According to PET-MAD-S 1.6 (machine-learned potential), orthorhombic CaMgS2 (Imma) has a G_VRH of 45.09 GPa, a Hill Young's modulus EH of 111.0 GPa, a highest Gamma-point phonon wavenumber of the calculated cell of 322.9 cm-1, a ΔE vs. R-3m order of 26.91 meV/atom, a Hill-averaged Poisson ratio of 0.231 and a longitudinal sound velocity vl (polycrystalline) of 7.026 km s⁻¹.
At the GGA-PBEsol level, trigonal ZnAl2CGe (P3m1) (remark: doubtful: it includes the strain energy of another functional's geometry) shows an E_form of 0.32 eV atom⁻¹.
Experimentally, Au (Fm-3m) has a volume of 16.96 Å³/atom (diffraction). According to GGA-PBEsol, 4H-Au (P63/mmc) has a volume of 17.0 Å³/atom.
As measured, Ta (Im-3m) has a shear modulus of 69.2 GPa (bcc), a Young's modulus of 180 GPa (bcc), a C11 of 261 GPa (bcc) and a C12 of 157 GPa (bcc, single crystal, 300 K, adiabatic). According to GGA-PBE, bcc Ta has an electronic DOS in a window of about ±0.2 eV centered on the Fermi energy of 1.351 states/eV per atom, an avg. Fermi velocity vF of 5.885 10⁵ m/s, a G_VRH of 65.37 GPa, a Hill Young's modulus EH of 176.5 GPa, a C11 of 265.6 GPa and a C12 of 161.9 GPa.
At the vdW-DF-cx level, Heusler MoCo2Si (Fm-3m) shows an electronic DOS in a window of about ±0.2 eV centered on the Fermi energy of 1.689 states/eV per atom, an avg. Fermi velocity vF of 1.768 10⁵ m/s, a DOS spin polarization near EF of -40.34 % and a maximum atom-resolved spin moment of 0.619 Bohr magnetons.
According to MACE-MPA-0 (machine-learned potential), rhombohedral PbCdSeTe (R3m) has a volume of 29.4 Å³/atom.
At the HSE06@PBE level, monoclinic MgCdZnO3 (Cm) (Cm order with 50% unlike pairs) shows a calculated energy band gap of 2.35 eV.
At the GGA-PBE level, HfW3Mo2N6 (C2/m) (-3.6% biaxial strain in the (001) plane, other dimensions held) shows a nearest-neighbor distance averaged over all atoms of 2.141 Å, a d_min(Mo–first shell) of 2.132 Å and a maximum distance from Mo to its first-shell neighbors of 2.216 Å.
At the PBE0 level, tetragonal In2AlSbAs2 (I-4m2) (-1% biaxial strain in the (001) plane) shows a calculated energy band gap of 1.02 eV.
According to GGA-PBE, cubic Y2FeAlO6 (Fm-3m) has a volume of 10.3 Å³/atom.
At the GGA-PBEsol level, cubic ordered LiTa0.5Nb0.5O3 (Fm-3m) (at 2.5 GPa) shows a volume of 12.0 Å³/atom.
According to GGA-PBEsol, hexagonal ordered ZnS0.5Se0.5 (P63mc) has a density of 4.826 g cm⁻³ and a nearest-neighbor distance averaged over all atoms of 2.353 Å.
According to PET-MAD-S 1.6 (machine-learned potential), trigonal PbMgSSe (P3m1) has a lowest zone-center optical phonon frequency (negative if imaginary) of -39.84 cm-1.
At the r²SCAN level, trigonal Ag2Mn2B2O7 (P-31c) shows a maximum atom-resolved spin moment of 3.970 Bohr magnetons.
At the rev-vdW-DF2 level, WReSe2Te2 (P3m1) shows an electronic DOS in a window of about ±0.2 eV centered on the Fermi energy of 0.609 states/eV per atom.
According to LDA, rhombohedral ordered In0.4Al0.6As (R3m) (+3% biaxial strain in the (0001) plane, other dimensions held) has a calculated smallest direct gap of 0.302 eV.
At the LDA level, hexagonal B2NSb (P-6m2) shows a volume of 14.9 Å³/atom.
At the PET-OMAD-S+D3(BJ) (machine-learned potential) level, rhombohedral ordered Sn0.2Si0.8C (R3m) shows a C44 of 116.9 GPa.
At the GGA-PBEsol level, Sn3SSe2 (P-3m1) shows a density of 5.957 g cm⁻³, a nearest-neighbor distance averaged over all atoms of 2.925 Å, a unit-cell edge length a of 4.157 Å, a cell parameter along the c axis of 10.17 Å and an average Sn-site bond length (6 nearest neighbors) of 2.939 Å.
When GaN (P63mc) is measured, the band gap is 3.34 eV. At the GGA-PBE level, hexagonal GaN (P63/mmc) shows a calculated energy band gap of 1.15 eV.
According to GGA-PBEsol, trigonal HgZn2SeTe2 (P3m1) (-1.2% biaxial strain in the (0001) plane) has a volume of 27.7 Å³/atom.
At the GGA-PBEsol level, hexagonal BaZnCO3F2 (P63/m) shows an effective mass of electrons of 0.53 mₑ.
At the GGA-PBEsol level, orthorhombic Cu2SeSO8 (Amm2) shows a volume of 11.4 Å³/atom.
In experiments on PtS2 (P-3m1), the highest zone-centre phonon is 343 cm⁻¹ (film, Raman). At the rev-vdW-DF2 level, 1T-PtS2 (P-3m1) (on the lattice of PtSe2) (remark: without LO-TO splitting) shows a highest optical phonon frequency at Γ of 305 cm-1.
At the GGA-PBEsol level, tetragonal ordered NaTa0.5Nb0.5O3 (P4/mmm) (remark: doubtful) shows an effective mass of electrons of 0.40 mₑ.
According to SevenNet-0+D3(BJ) (machine-learned potential), tetragonal Sr2InTaO6 (P4/mmm) has a lowest zone-center optical phonon frequency (negative if imaginary) of -93.94 cm-1.
At the SevenNet-0 (machine-learned potential) level, tetragonal CuZnO2 (P-4m2) shows a lowest zone-center optical phonon frequency (negative if imaginary) of 96.09 cm-1.
At the GGA-PBE level, tetragonal Ba2AsVO6 (P4/mmm) shows a maximum atom-resolved spin moment of 0.143 Bohr magnetons.
According to r²SCAN, tetragonal NaMnIrO4 (P4322) has a maximum atom-resolved spin moment of 4.200 Bohr magnetons.
Experimentally, LiNbO3 (R3c) has an electronic permittivity of 4.5 (single crystal, at 1060 nm, square of refractive index at 1.06 um), a refractive index of 2.3 (at 515 nm) and a size of the birefringence of 0.09 (single crystal, at 589 nm). According to GGA-PBEsol, ferroelectric LiNbO3 has an average high-frequency dielectric constant of 5.483, a directionally averaged long-wavelength refractive index of 2.342 and a birefringence (ne − no) of -0.036.
According to GGA-PBE, WMo2Si6 (C222) (+0.75% biaxial strain in the (010) plane) has a calculated energy band gap of 0.00 eV.
At the GGA-PBEsol level, trigonal SrGeP2 (P3m1) shows an E_form of -0.11 eV atom⁻¹.